Computed values

According to DFT (PBEsol), AlF₅Ni [C2/m, No. 12] (+1.6% (001) biaxial strain) has a net spin moment of 0.00 μ_B/atom.
According to PET-OMat-S (machine-learned potential), FeMnNiPd [P4mm, No. 99] has a ΔE_f of -0.06 eV atom⁻¹.
In the lab, unstrained Al2Lu (Fd-3m) shows a band gap of 0 eV (a metal, no gap). At the r2SCAN meta-GGA level, cubic Laves phase Al₂Lu [Fd-3m, No. 227] (-0.75% (001) biaxial strain) shows a theoretical E_gap of 0.00 eV.
According to revTPSS, Na₂O₄PbSn [P-6m2, No. 187] has a ΔE_f of -1.36 eV atom⁻¹.
According to DFT (PBE), CCo₂Ta₄ [Fd-3m, No. 227] has a cell volume per atom of 14.1 Å3/atom.
According to PBE+D3(BJ), S₈Sn₃V [P2/m, No. 10] (-2.4% [010] uniaxial strain) has a distance from sulfur to the furthest atom in its first coordination sphere of 2.607 angstrom and an avg. transverse strain ε_T of 0.711 %.
According to DFT (PBEsol), ordered Ge₀.₇₅Sn₀.₂₅O₂ [Immm, No. 71] has an average electron effective mass of 0.21 m0.
According to PET-OMat-S (machine-learned potential), CGaGeV [P3m1, No. 156] has a cell volume per atom of 15.5 Å3/atom.
Experimentally, Li (Im-3m) has a volume of 21.61 Å³/atom (293 K, diffraction). According to DFT (PBE), bcc lithium has a cell volume per atom of 20.3 Å3/atom.
At the DFT (PBEsol) level, tantalum phosphide [P-6m2, No. 187] (+2.4% (0001) biaxial strain) shows a lowest ω_opt(Γ) (< 0 if imaginary) of 339.7 1/cm.
At the DFT (PBEsol) level, a 2D form of SSeW (remark: doubtful) shows a valence band maximum below the vacuum level of 5.82 eV.
At the DFT (PBE) level, ordered PbHf₀.₅Ti₀.₅O₃ [I4/m, No. 87] (+3% [100] uniaxial strain) shows a cell volume per atom of 13.5 Å3/atom.
At the DFT-LDA level, Co₈CuNbTi₂ [Pmm2, No. 25] (remark: doubtful: it includes the strain energy of another functional's geometry) shows a ΔE_f of -0.25 eV atom⁻¹.
According to SevenNet-0 (machine-learned potential), BiGaMg₁₀ [C2, No. 5] has a cell volume per atom of 23.0 Å3/atom.
According to DFT (PBEsol), Ba2ZrTiO6 [P4mm] (-3% biaxial strain in the (110) plane) has a lattice strain Δd/d_0 of the (110) planes of 1.969 %.
At the r2SCAN meta-GGA level, full-Heusler Ga₂IrLi (remark: without LO-TO splitting) shows a highest phonon wavenumber at q = 0 (without LO–TO splitting) of 382 1/cm.
According to PET-OMAD-S (machine-learned potential), indium nitride (+2.25% [11-20]/[0001] shear strain) has an E(ε) − E(0) of 1.078 meV per atom and a shear stress of 0.983 GPa.
At the r2SCAN meta-GGA level, AlLi₂Rh [F-43m, No. 216] shows a lowest ω_opt(Γ) (< 0 if imaginary) of 227.3 1/cm.
According to DFT (PBEsol), BaSrZr2O6 [Amm2] (+1% uniaxial strain along [001]) has a distance from strontium to the furthest atom in its first coordination sphere of 3.296 angstrom and an avg. transverse strain ε_T of -0.262 %.
According to DFT (PBEsol), CoNi₂Si₆ [P-3m1, No. 164] (+1.2% [0001] uniaxial strain) has a unit cell dimension a of 3.773 angstrom, a cell parameter along the c axis of 9.351 angstrom, a density of 4.966 g cm⁻³, an average nearest-neighbor distance of 2.298 angstrom, a minimum distance from Co to its nearest neighbors of 2.280 angstrom and a distance from cobalt to the furthest atom in its first coordination sphere of 2.301 angstrom.
Experimentally, HfSiO4 (I41/amd) has a volume of 10.73 Å³/atom (diffraction). According to SevenNet-0+D3(BJ) (machine-learned potential), hafnium silicate [F222, No. 22] has a cell volume per atom of 18.6 Å3/atom.
According to DFT (PBE), tetragonal barium titanate (+2.4% strain along [001], no Poisson relaxation) has an E(ε) − E(0) of 1.452 meV per atom and a uniaxial stress (tension positive) of 1.685 GPa.
According to DFT (PBE), Nb2CN [Cmmm] has a density of states within about 0.4 eV of the Fermi energy of 0.398 states/eV per atom.
At the MACE-MPA-0 (machine-learned potential) level, CrGa₄ [Im-3m, No. 229] shows a cell volume per atom of 18.4 Å3/atom.